Simulation summary

SOGGA gives AgScGeS4 (No. 82) (remark: doubtful: it relaxed to a cell whose proportions differ from the given one's by over 8%) a volume of 24 Å³ per atom.

HSE06+D3 gives GeH3Cl (No. 36) (at 6 GPa) a volume of 12 Å³ per atom.

SevenNet-0 (machine-learned potential) predicts that magnesium bismuth hafnium oxide (MgBi2HfO6) (No. 146) has a volume of 14 Å³ per atom.

r2SCAN predicts that BiInO3 (Cm) has a volume of 16 Å³ per atom. When BiInO3 (Pna21) is measured, the volume is 13.99 Å³/atom (diffraction).

PBEsol gives RbLiTeO4 (No. 82) a volume of 18 Å³ per atom.

TPSS gives CsBrCl2 (No. 166) a volume of 37 Å³ per atom.

revTPSS predicts that Ti2SnO6 (P-31m) has a volume of 11 Å³ per atom.

PBEsol predicts that ordered Hf0.5Ti1.5MoPt (No. 107) (-1.2% biaxial strain in the (110) plane) has a volume of 16 Å³ per atom.

r2SCAN gives lanthanum yttrium palladium oxide (LaYPd2O5) (No. 6) a volume of 13 Å³ per atom.

BEEF-vdW gives indium gold antimonide (In4AuSb5) (No. 82) a volume of 36 Å³ per atom.

r2SCAN+D3(BJ)+SOC predicts that intermetallic Hf3Ta3Sn2 (No. 155) has a volume of 20 Å³ per atom.

r2SCAN predicts that ordered Cs0.5Na0.5GeH3 (No. 6) has a volume of 20 Å³ per atom.

r2SCAN predicts that thallium gallium aluminum arsenide (Tl2Ga2AlAs5) (No. 119) has a volume of 26 Å³ per atom.

PET-OMat-S (machine-learned potential) predicts that ordered ZnSe0.125Te0.875 (No. 115) has a volume of 29 Å³ per atom.

LC-ωPBE predicts that intermetallic Li3LaBi2 (No. 164) has a volume of 24 Å³ per atom. Experiment gives it a volume of 24.06 Å³/atom (200 K, diffraction).

HSE12s predicts that erbium iridium silicide (ErIrSi3) (No. 107) has a volume of 17 Å³ per atom.